DFT results

When the (110) lithium antimonide surface (#225) (film 18.5 angstroms in thickness) is calculated with optB88-vdW, the calculated band gap is 1.0 eV. When bulk Li3Sb (β, Fm-3m) is measured, the band gap is 1.25 eV.

When a sheet of SnPtS2Se2 (P2/m) (1 layer) is calculated with r²SCAN+rVV10, the calculated band gap is 1.4 eV.

When Zn3CdSe4 (#215) is calculated with PBEsol+D3(BJ), the calculated band gap is 0.8 eV. Measurements on Zn3CdSe4 (alloy, F-43m) find a band gap of 2.46 eV (film, 15 K, photoluminescence).

When an ultrathin sheet of Ga3AlTe2SeS is calculated with PBEsol+D3, the calculated band gap is 1.3 eV.

We ran HSE06@PBE on the (10-10) surface of wurtzite ZnO (P63mc) (8.4 Å film) and found that its calculated band gap is 2.7 eV. In the lab, bulk ZnO (wurtzite, P63mc) shows a band gap of 3.4 eV (300 K).

We ran HSE06@PBE on Zn3STe2 (#156) and found that its calculated band gap is 1.2 eV.

When SrSnS3 (Pnma) is calculated with PBE0@PBE, the calculated band gap is 2.2 eV.

We ran DFT-LDA on NaSb (P21/c) and found that its calculated band gap is 0.3 eV. In experiments on it, the band gap is 0.82 eV.